Computed values

monoclinic SrCaZr2Al8 (Cm, no. 8), neutral Al self-interstitial, 36-atom supercell by GGA-PBEsol → largest displacement of a host atom 0.945 angstrom
alpha-SnO (P4/nmm, no. 129), ultrathin sheet, layer count 2 by PBE+D3(BJ) → average nearest-neighbour interatomic distance 2.244 angstrom, thickness between the outermost atoms 7.169 angstrom, mean interlayer d-spacing 4.819 angstrom
MgZn2S3 (R3m) by PBE0@PBE → calculated widest gap in the density of states around EF 4.347 eV, calculated E_LUMO − E_HOMO 4.347 eV
orthorhombic CoFe(100) surface (Cmmm, no. 65), film thickness 8.3 Å by GGA-PBEsol → average nearest-neighbour interatomic distance 2.361 angstrom, film thickness t from the outermost nuclear positions 6.914 angstrom, shortest interatomic distance 2.335 angstrom
VBr3, ultrathin sheet by r²SCAN (remark: doubtful: it includes the strain energy of another functional's geometry) → formation energy per atom -1.28 eV atom⁻¹
K2MnTe2 (Ibam), Sb substituting for Te, 25% Sb by GGA-PBE → total spin moment ms of the cell 9 μ_B, largest on-site spin moment 3.916 μ_B
rhombohedral HfTaC2 (R-3m, no. 166), Zr-on-Hf substitution, 1 of 7 replaced by MACE-MPA-0 (machine-learned potential) → substitution energy 0.31 eV
tetragonal Al6GaBP8 (I-4m2, no. 119), neutral Al-on-P antisite defect (next to 1 B), 32-atom host supercell, chemical potentials taken from the elemental phases by MACE-MPA-0 (machine-learned potential) → defect formation energy 1.98 eV
gamma-SnF2 (P41212), (001) surface, 6.2 Å film by HSE06 (remark: doubtful: the step to a band edge, which was taken from another method's bands, may not hold here) → calculated minimum direct band gap 4.226 eV
trigonal Ta3Nb3CN2 (P3, no. 143) by LAK → N(E) within ~0.4 eV of EF 0.303 states/eV per atom
tetragonal LiZnPS4 (I-4, no. 82), Ge-on-P substitution, 1 of 5 replaced by r²SCAN → calculated widest gap in the density of states around EF 3.093 eV, calculated E_LUMO − E_HOMO 0.000 eV; vs experiment: undoped LiZnPS4 (I-4): band gap 3.38 eV (powder, optical gap)
rhombohedral GaAlNAs (R3m, no. 160), Sn-on-Al substitution, 1 of 7 replaced by GGA-PBE (remark: doubtful: it includes the strain energy of another functional's geometry) → substitution energy 0.56 eV
rhombohedral ordered ZnSe0.2Te0.8(11-20) surface (R3m, no. 160), film thickness 4.2 Å by r²SCAN → ionization potential (IP) 5.70 eV
Sb, (10-11) thin film, ca. 11 Å thick, outermost antimony exchanged for bismuth by GGA-PBE (remark: doubtful: a label or description may not fit the structure that was computed) → calculated VBM–CBM gap 0.00 eV
fcc Pt(001) surface, film thickness 9.8 Å by RPBE → N(E) within ~0.2 eV of EF 1.743 states/eV per atom
rhombohedral InGa2AlO6 (R3, no. 146), Pb-on-In substitution, 1 of 4 replaced by GGA-PBEsol → unit-cell parameter a 5.107 angstrom, c-axis length 13.68 angstrom, avg. dopant–NN distance (6 neighbors) 2.309 angstrom, volumetric strain based on volume per atom 1.483 %